optB86b-vdW predicts that Si5GeP8 (space group R-3m) (remark: doubtful: it includes the strain energy of another functional's geometry) has a ΔE_mix vs. Fd-3m Ge3P4 and Fd-3m Si3P4 of 12.29 meV atom⁻¹.

PET-OMat-S (machine-learned potential) gives IrGaS (space group Pmn21) a GH of 69.97 GPa, a Young's modulus (Voigt–Reuss–Hill average) of 178.0 GPa, a Poisson's ratio (Hill) of 0.272, a speed of sound (longitudinal, polycrystalline) of 4.783 km/s, a speed of sound (shear waves, polycrystal) of 2.677 km/s and a Debye temperature (elastic) of 347.3 K.

DFT-PBEsol predicts that Sn2ZnN (space group C2/m) has a ⟨d⟩ from the Sn site to its 3 NNs of 2.423 Å.

DFT-r2SCAN predicts that rhombohedral BaTiO3 (space group R3m) (+1.6% biaxial strain in the (11-20) plane, other dimensions held) has a nearest-neighbor distance averaged over all atoms of 2.044 Å, a minimum first-shell coordination distance d_min of Ti of 1.854 Å and a d_max from Ti to its first coordination shell of 2.248 Å.

PET-MAD-S 1.6 (machine-learned potential) predicts that NiAs-type aluminum arsenide (space group P63/mmc) (-2.4% biaxial strain in the (0001) plane) has a frequency of the lowest Γ-point optical mode (negative values denote imaginary frequencies) of 157.2 cm-1.

DFT (LDA) gives TiPdPb (space group F-43m) a calculated bandgap energy of 0.42 eV.

BEEF-vdW gives CaCdGe (space group P4/nmm) a calculated bandgap energy of 0.00 eV.

DFT-HSE06 predicts that ScIrRhGa (space group F-43m) has a frequency of the lowest Γ-point optical mode (negative values denote imaginary frequencies) of 168.1 cm-1.

DFT-PBEsol predicts that K3O4Br (space group I4/mmm) (remark: without LO-TO splitting) has an ω_max(Γ) of 1205 cm-1.

DFT-HSE06 gives stannite Cu2CdSiTe4 (space group I-42m) (+1.5% biaxial strain in the (001) plane, other dimensions held) (remark: without LO-TO splitting) an ω_max(Γ) of 355 cm-1.

DFT-PBEsol predicts that CuPbAsO4 (space group P-1) (+1.5% biaxial strain in the (001) plane) has an energy difference ΔE with respect to the unstrained lattice of 1.807 meV atom⁻¹ and an avg. in-plane stress (+ = tension) of 1.235 GPa.

DFT-HSE06 predicts that Mg2YLu2In (space group P3m1) has a speed of sound (longitudinal, polycrystalline) of 3.877 km/s, a speed of sound (shear waves, polycrystal) of 2.281 km/s and a Debye temperature (elastic) of 254.0 K.

HSEsol gives AgGe2P3 (space group Cm) (remark: doubtful) a calculated bandgap energy of 0.29 eV.

PET-OMat-S (machine-learned potential) gives MgHg2Se2Te (space group Cm) a frequency of the lowest Γ-point optical mode (negative values denote imaginary frequencies) of 23.69 cm-1, a lattice thermal conductivity at 300 K, averaged over x, y and z of 0.891 W/m·K and a Tr(κL)/3 at 300 K with zero isotopic mass variance of 0.894 W/m·K.

DFT-PBEsol gives SrPtCuZn (space group R3m) (+1.6% uniaxial strain along [1-100]) a density of states within about 0.2 eV of the Fermi energy of 0.391 states/eV per atom, a mean magnitude of the group velocity on the Fermi surface of 6.144 10⁵ m/s, an energy difference ΔE with respect to the unstrained lattice of 1.790 meV atom⁻¹ and a uniaxial stress σ (positive in tension) of 1.638 GPa.

DFT-HSE06 gives WNb3Si3Ge (space group Pm) a calculated bandgap energy of 0.00 eV.

DFT-PBEsol predicts that wurtzite ZnO (space group P63mc) (-1% uniaxial strain along [11-20]) has a frequency of the lowest Γ-point optical mode (negative values denote imaginary frequencies) of 87.00 cm-1, a lattice thermal conductivity at 300 K, averaged over x, y and z of 46.24 W/m·K, a 300 K lattice thermal conductivity (LTC) transverse to the c axis of 44.20 W/m·K, a phonon thermal conductivity along the c-axis at 300 K of 50.32 W/m·K and a Tr(κL)/3 at 300 K with zero isotopic mass variance of 51.25 W/m·K. Measurements on unstrained ZnO (P63mc) find a thermal conductivity of 54 W/(m K) (single crystal, along c, 300 K). Measurements on unstrained ZnO (hexagonal, P63mc) find a thermal conductivity of 54 W/(m K) (300 K, mean over crystal axes). Measurements on unstrained ZnO (wurtzite, P63mc) find a thermal conductivity of 60 W/(m K) (in the basal plane).

MS-PBEl predicts that HfGeTe (space group P4/nmm) has an average volume per atom of 20.9 A^3/atom. In experiments on HfGeTe (P4/nmm), the volume is 21.22 Å³/atom (diffraction).

DFT-PBEsol gives α′-gallium sesquisulfide (space group Cc) (+1.2% biaxial strain in the (001) plane) a static dielectric constant ε0 of 10.4. Measurements on unstrained Ga2S3 (γ, F-43m) find a static permittivity of 7.5 (298 K, infrared reflectivity).

DFT-HSE06 predicts that Ti2AlN MAX phase (+0.5% biaxial strain in the (0001) plane) has a frequency of the lowest Γ-point optical mode (negative values denote imaginary frequencies) of 110.4 cm-1.

evGW0@r2SCAN predicts that CaAg2GeS4 (space group I222) (+1.5% uniaxial strain along [100]) has a calculated lowest direct bandgap of 2.158 eV.

mTASK gives TaCo (space group Pm-3m) (remark: not the ground state) a density of states within about 0.2 eV of the Fermi energy of 0.248 states/eV per atom, a mean magnitude of the group velocity on the Fermi surface of 4.955 10⁵ m/s, a spin polarization near EF of 30.44 % and a maximum local spin moment of 1.807 μB.

DFT (LDA) predicts that Ta2Ga (space group P63/mmc) has an average volume per atom of 16.1 A^3/atom.

DFT-PBEsol predicts that CuAu-ordered InGaP2 (space group P-4m2) (+1% uniaxial strain along [001], other dimensions held) has an energy difference ΔE with respect to the unstrained lattice of 0.766 meV atom⁻¹ and a uniaxial stress σ (positive in tension) of 1.119 GPa.